r2SCAN+rVV10 gives ZnInGaS4 in P21/m, monoclinic a compression modulus of 48 GPa.
DFT (r2SCAN) predicts that CuScO3 in R3c, rhombohedral has a compression modulus of 176 GPa.
r2SCAN+U predicts that BiMoO3 in R3c, rhombohedral has a compression modulus of 119 GPa.
DFT (r2SCAN) predicts that Li3SrCuS3 in R3m, rhombohedral has a compression modulus of 53 GPa.
DFT (r2SCAN) predicts that MnBe4Al in F-43m, cubic has a compression modulus of 122 GPa.
DFT (r2SCAN) predicts that Co4As11Te in Cm has a compression modulus of 115 GPa.
DFT (r2SCAN) predicts that Cs2PtF6 in P-3m1, trigonal has a compression modulus of 25 GPa.
DFT (r2SCAN) predicts that Fe7Al27N34 in C222, orthorhombic has a compression modulus of 201 GPa.
DFT (r2SCAN) gives NaAuF2 in R-3m, rhombohedral a compression modulus of 47 GPa.
r2SCAN+U predicts that LiMg8Mn2ScV3O15 in Cm, monoclinic has a compression modulus of 164 GPa.
DFT (r2SCAN) predicts that Al4Nb3O13F in P3 has a compression modulus of 210 GPa.
DFT (r2SCAN) gives Ca2CuNiN2 in P42/mnm, tetragonal a compression modulus of 108 GPa.
r2SCAN+U gives Ba2MnO4 in I4/mmm, tetragonal a compression modulus of 109 GPa.
Experimentally, Mg2SiO4 (Pnma) has a bulk modulus of 129.5 GPa (295 K, Voigt-Reuss-Hill average of measured elastic constants). DFT (r2SCAN) predicts that Mg2SiO4 in Imma, orthorhombic has a compression modulus of 177 GPa.
DFT (r2SCAN) gives Ni2Pd13 in P-1 a compression modulus of 181 GPa.
DFT (r2SCAN) predicts that Y2ScFe6Os3B6 in R-3m, rhombohedral has a compression modulus of 164 GPa.
DFT (r2SCAN) gives TiNiGe in P3m1 a compression modulus of 159 GPa.
r2SCAN+rVV10 predicts that Ba3Mn4Zn4As4Te5 in P-4m2 has a compression modulus of 50 GPa.
r2SCAN+U gives CuFe3O6 in Ia-3, cubic a compression modulus of 196 GPa.
r2SCAN+U predicts that MoSbO4 in Pna21 has a compression modulus of 76 GPa.
r2SCAN+U predicts that AlWO4 in C2/m has a compression modulus of 265 GPa.
r2SCAN+rVV10 predicts that NaHgAs in F-43m has a compression modulus of 46 GPa.
DFT (r2SCAN) predicts that SrRhCu in Imma has a compression modulus of 90 GPa.
DFT (PBEsol) predicts that AuIn2Sn in P-3m1, trigonal has a compression modulus of 63 GPa.
DFT (r2SCAN) gives V2SF4 in P4/nmm, tetragonal a compression modulus of 26 GPa.
r2SCAN+U gives CrRuO4 in I41md a compression modulus of 223 GPa.
DFT (r2SCAN) predicts that Ti3RuO8 in Immm, orthorhombic has a compression modulus of 242 GPa.
r2SCAN+U+rVV10 predicts that Cu7MgO8 in P-1, triclinic has a compression modulus of 138 GPa.
r2SCAN+rVV10 predicts that Cu3NbTe4 in P-42m has a compression modulus of 52 GPa.
r2SCAN+rVV10 predicts that Na2BiIO6 in R-3 has a compression modulus of 112 GPa.
r2SCAN+U gives CrMoO3 in R3c a compression modulus of 212 GPa.
DFT (r2SCAN) gives BaGeTeO6 in P312, trigonal a compression modulus of 106 GPa.